Computed values

In3La (Pm-3m, No. 221) was studied in r2SCAN, where its a-axis lattice constant equals 4.774 Å. Measurements on it find a = 4.732 Å.